Computed values

compound; symmetry; system; expt.; method; remark; result
Ca3CoTiO6; R-3c, no. 167; -; -; CHGNet 0.3.0 (machine-learned potential); -; "shear modulus (Hill average) 45.57 GPa; Young's modulus (Hill average) 119.1 GPa; elastic constant C11 156.3 GPa; elastic constant C12 78.30 GPa; elastic constant C13 60.83 GPa; elastic constant C33 216.5 GPa"
MgHgIn4S8; F-43m, no. 216; Au_Hg center, 1 in 4; -; DFT (LDA); doubtful: it includes the strain energy of another functional's geometry; substitution energy 1.27 eV
NiAs-type CrTe; P63/mmc; -; ordered moment 2.45 μB (NiAs type, for Cr); DFT-PBEsol; -; "density of states within about 0.4 eV of the Fermi level 0.524 states/eV per atom; spin polarisation near the Fermi level 55.03 %; largest spin moment on one atom 3.995 μB"
FeB2; Pnma, no. 62; -; -; vdW-DF-cx; doubtful: it includes the strain energy of another functional's geometry; energy of formation -0.37 eV per atom
Ag3Sb; Pmm2, no. 25; -; a = 2.979, b = 4.813, c = 5.215 Å (diffraction, on the paper's own axes), density 9.74 g/cm³ (dyscrasite); DFT (LDA); -; "lattice constant a 3.121 Å; lattice constant b 4.622 Å; lattice constant c 5.037 Å; density 10.18 g/cm³; mean distance to the nearest neighbour 2.861 Å; mean distance from Ag to its 12 nearest neighbours 2.951 Å"
In3GaN4; Cm, no. 8; Ge_Ga center, under +1.2% of biaxial strain in the (001) plane ({10-11} on the underlying hexagonal axes), 1 in 4; -; PET-MAD-S 1.6+D3(BJ) (machine-learned potential); -; substitution energy 0.56 eV
Al2In2AsSb3; Amm2, no. 38; -; -; DFT (r2SCAN); -; "transverse speed of sound in a polycrystal 2.402 km/s; elastic Debye temperature 254.9 K"
Ta3Se3S; Cm, no. 8; -; -; DFT (r2SCAN); doubtful: it includes the strain energy of another functional's geometry; energy of formation -0.81 eV per atom
RhCuAl4; I422; Sn substituting for Al, 1 in 16; -; DFT-PBE; -; density of states within about 0.4 eV of the Fermi level 0.424 states/eV per atom
Mn3CuN; R-3m, no. 166; -; Mn3CuN (tetragonal, P4/mmm): ordered moment 2.85 μB (for Mn, Mn I and II sites, approximate); AM05; not the ground state; "density of states within about 0.4 eV of the Fermi level 1.165 states/eV per atom; spin polarisation near the Fermi level -5.64 %; largest spin moment on one atom 1.674 μB"
In3GaTeSe3; P3m1, no. 156; Ga_Te^0 center, 32-atom cell, from the pure elements; -; PET-OMat-S+D3(BJ) (machine-learned potential); -; defect formation energy 1.70 eV
In3Ga2P3As2; Cm; Pb substituting for In (site 2 of 3), 1 in 9; -; DFT-PBE; -; theoretical gap between filled and empty levels 0.000 eV